Simulation summary

| Compound | Symmetry | Case | Method | Volume per atom [Å^3/atom] | expt. |
|---|---|---|---|---|---|
| orthorhombic LaYIr2As2 | Pmm2 | 2 + 2 superlattice | DFT (PBEsol) | 20.7 | - |
| AlSbGa2Se4Te2 | R3m | 1 + 1 superlattice | PET-OMAD-S+D3(BJ) (machine-learned potential) | 24.8 | - |
| tetragonal SrLiCuO2 | P-4m2 | 2 + 2 superlattice | MACE-MPA-0 (machine-learned potential) | 14.7 | - |
| hexagonal SrAuAs | P63/mmc | - | MACE-MPA-0 (machine-learned potential) | 25.4 | - |
| ZrGa2-type TiAl2 | - | - | DFT (PBEsol) | 15.6 | volume = 16.09 Å³/atom (diffraction) |
| monoclinic Sr2Ag2Pd2ZnGe3 | P2 | 2 + 2 superlattice | HSE03 | 21.0 | - |
| Ba2CuAgSb2 | P-6m2 | 1 + 1 superlattice | revPBE0 | 31.4 | - |
| tetragonal In3P2As | I-4m2 | - | DFT (PBEsol) | 26.3 | - |